Computed values

1. C₇Cr₂Si₂Ti₃ in R3m, No. 160: DFT (PBEsol) V/N 11.4 Å³/atom
2. MgCdHg2S4 in Pm: MACE-MPA-0 (machine-learned potential) S-wave velocity of the polycrystalline material 1.667 km s⁻¹, θ_D from the mean sound velocity 189.0 K
3. InIr₅ in P6̄2m, No. 189, in the unit cell of Pt₅In: r2SCAN meta-GGA phonon-limited in-plane resistivity ρ_ab at 300 K 50.07 μΩ·cm, phonon-limited electrical resistivity ρ_c at 300 K 25.63 μΩ·cm, e-ph coupling constant 0.433, electronic MFP λ_e (T = 300 K) 3.646 nm
4. In3ScAl2Sb6 in Pmm2: DFT (PBEsol) calculated minimum direct band gap 0.549 eV
5. Cd₃SnTe₄ in I4̄2m, No. 121: HISS+SOC calculated minimum direct band gap 1.981 eV
6. MgCdZn2O4 in Amm2: DFT (PBEsol) (remark: doubtful) mean electronic dielectric constant ε_∞ 4.857, n_∞ (orientational average) 2.204
7. CaLa₂O₆Ti in R3̄, No. 148, in the unit cell of La₂PbTiO₆: HSE12s calculated minimum direct band gap 5.104 eV
8. Ca2Al2O5 in Ima2: r2SCAN0 calculated E_g 6.53 eV
9. CdHgS₇Zn₅ in R3m, No. 160: optB88-vdW calculated minimum direct band gap 0.851 eV
10. ZrSi2 in Cmcm, +3% uniaxial strain along [100]: HSE06 hybrid DFT V/N 16.7 Å³/atom; vs experiment: unstrained ZrSi2 (Cmcm): volume = 16.79 Å³/atom (diffraction)
11. GeMg₂PtSr in I4mm, No. 107: PET-OMat-S (machine-learned potential) isotropic shear modulus μ (Hill approximation) 22.92 GPa, Young's modulus (Voigt–Reuss–Hill average) 60.54 GPa, elastic stiffness constant C11 89.99 GPa, elastic stiffness constant C12 29.04 GPa, elastic stiffness constant C13 45.02 GPa, elastic stiffness constant C33 91.06 GPa
12. HfVSe2Te2 in P-3m1: PBEsol+DMFT largest paramagnetic-state d-shell local moment at long times 1.457 μ_B, highest instantaneous on-site magnetic moment of the d electrons 2.153 μ_B, quasiparticle mass enhancement 2.340
13. Bi₂S₂Se in Immm, No. 71: DFT (PBEsol) bulk modulus B_0 40 GPa
14. SnTi2CGe2 in I-4m2: HSE06 hybrid DFT (remark: doubtful: it relaxed to a cell whose proportions differ from the given one's by over 8%) formation energy 0.08 eV per atom
15. Cd₃PbSe₄ in Pm3̄m, No. 221: r2SCAN meta-GGA ρ 7.258 g/cc, mean distance to the closest neighbouring atom 2.908 Å, a-axis lattice constant 5.817 Å, average bond length from Pb to its 6 closest atoms 2.908 Å, average bond length from Cd to its 6 closest atoms 2.908 Å
16. Mg₃S₃Se₂Zn₂ in R3m, No. 160, at a pressure of 2 GPa: HSE06 hybrid DFT calculated minimum direct band gap 3.269 eV